Calculated properties

MS0 predicts that CdO in P42/mmc, No. 131 has a V/N of 16 A^3/atom. Experimentally, CdO (Fm-3m) has a volume of 12.95 Å³/atom (diffraction). vdW-DF-cx gives Bi4Te2S in R-3m a V/N of 32 A^3/atom. PBEsol predicts that MgRuGa in Cmcm, No. 63 has a V/N of 16 A^3/atom. r2SCAN gives Au2MoO4 in Fd-3m a V/N of 15 A^3/atom. PET-OMat-S (machine-learned potential) predicts that Ca3Mg in Cmcm, No. 63 (under uniaxial strain of +1.5% in the [001] direction) has a V/N of 38 A^3/atom. r²SCAN+rVV10 gives Nb3Ru in Pm-3n (-0.5% uniaxial strain along [111]) a V/N of 17 A^3/atom. HSE06 gives Pb7SnSe8 in Fm-3m a V/N of 29 A^3/atom. SCAN gives NiAgAl2 in Fm-3m, No. 225 a V/N of 14 A^3/atom. SevenNet-l3i5 (machine-learned potential) gives Ca6SnSiO2 in P4/mmm, No. 123 a V/N of 22 A^3/atom. optB88-vdW predicts that SnS2O6 in P-3m1 has a V/N of 15 A^3/atom. r²SCAN+SOC predicts that In3GaN3Sb in Amm2, No. 38 has a V/N of 19 A^3/atom. N12 predicts that Hf2FeIr3 in Cmmm, No. 65 has a V/N of 15 A^3/atom. r2SCAN predicts that Al7PAs6 in R3m (+1% biaxial strain in the (0001) plane) has a V/N of 23 A^3/atom. PBEsol predicts that Co2Pt in Cmcm, No. 63 (under uniaxial strain of -1.2% in the [100] direction) has a V/N of 12 A^3/atom. PBEsol gives Ti2Sb2TeSe in Imm2, No. 44 a V/N of 21 A^3/atom. GFN1-xTB (tight binding) predicts that Ga6AlP6As in R3m has a V/N of 22 A^3/atom. PBEsol predicts that InGaB2As4 in P1, No. 1 has a V/N of 19 A^3/atom. PBEsol gives B5AlP5As in P3m1, No. 156 (under uniaxial strain of +1.5% in the [11-20] direction) a V/N of 13 A^3/atom. MS-PBEl predicts that CaAuAs in P-6m2 (-1.2% uniaxial strain along [1-100]) has a V/N of 23 A^3/atom. r²SCAN+D3(BJ)-ATM predicts that C6N12O16 in P21/c, No. 14 (at 2 gigapascals) has a V/N of 11 A^3/atom. When C6N12O16 (P21/c) at ambient pressure is measured, the volume is 12.14 Å³/atom (298 K, diffraction). rev-vdW-DF2 gives AgZnBi in Cmcm, No. 63 a V/N of 22 A^3/atom. r2SCAN predicts that MnRu8Pt2Pd in Amm2 (remark: not the ground state) has a V/N of 14 A^3/atom. PET-MAD-S 1.6 (machine-learned potential) predicts that RbCl2 in I4/mmm, No. 139 (biaxial ε∥ = +3%, (110) plane) has a V/N of 37 A^3/atom. HSE06+D3(BJ) predicts that Ge2H7N3O2 in P-1, No. 2 has a V/N of 11 A^3/atom.